Computed values

* Sn4GeSe5 in I4: DD-RSH-CAM calculated band gap 0.53 eV
* W3Al2Si4 in C2: HSE06 hybrid DFT calculated band gap 0.00 eV
* stannite Cu2HgGeS4 in I-42m: HSE06 hybrid DFT calculated band gap 1.09 eV; vs expt.: Cu2HgGeS4 (high-temperature orthorhombic, Pmn21): band gap = 1.6 eV
* half-Heusler TaFeSb, +0.8% biaxial strain in the (111) plane: HSE06 hybrid DFT calculated band gap 1.57 eV; vs expt.: unstrained TaFeSb (F-43m): band gap = 0.53 eV (room-temperature FTIR reflectance)
* AgAlSe2 in P-4m2: B1WC calculated band gap 1.75 eV; vs expt.: AgAlSe2 (chalcopyrite, I-42d): band gap = 2.55 eV
* Ba3ZnO4 in R-3c: GW (G0W0@r2SCAN) calculated band gap 3.57 eV
* AgTi2As3 in P-4m2: DFT (PBEsol) calculated band gap 0.00 eV
* TiAl2 in Cmcm: TM calculated band gap 0.00 eV
* GaAl2N3 in P63mc, +1% biaxial strain in the (0001) plane: r2SCAN meta-GGA calculated band gap 3.70 eV; vs expt.: GaAl2N3 (alloy, P63mc): band gap = 4.87 eV (film, optical transmittance and reflectance)
* Sr3SbBr3 in Pm-3m, on the lattice of Sr3AsBr3: HSE06 hybrid DFT calculated band gap 2.04 eV
* SrN6 in Fddd, at 7.5 GPa: r2SCAN meta-GGA calculated band gap 4.05 eV
* BeCd3S4 in P-43m, +0.5% biaxial strain in the (001) plane: M08-HX calculated band gap 4.84 eV
* BaCaS2 in R-3m: DD-PBE0 calculated band gap 3.54 eV
* GeSi6C in R3m, +0.8% uniaxial strain along [1-100]: r2SCAN meta-GGA calculated band gap 0.00 eV
* CaTe in P63/mmc: DFT-LDA calculated band gap 1.30 eV; vs expt.: CaTe (Fm-3m): optical gap = 4.1 eV
* CSi9 in R3m: HSE06 hybrid DFT calculated band gap 0.00 eV
* TlCu2NbS4 in Ama2: r2SCANh calculated band gap 2.54 eV
* ZrCu2Ga in P63/mmc: HSE06 hybrid DFT calculated band gap 0.00 eV
* Cd4Zn4S7Se in P3m1: DSH calculated band gap 2.19 eV
* WAuSe4 in P2/m, on the lattice of CrAuSe4: rVV10+SOC calculated band gap 0.00 eV
* rock-salt TiC, +1.5% uniaxial strain along [110], other dimensions held: MS-B86bl calculated band gap 0.00 eV
* TiRuNiAl in P4mm, on the lattice of TiRuRhAl: TPSS calculated band gap 0.00 eV
* half-Heusler NbIrGe, +3% uniaxial strain along [111], other dimensions held: rSCAN calculated band gap 0.77 eV
* Ca4AsP11 in P1, -2% biaxial strain in the (100) plane: DSH calculated band gap 1.90 eV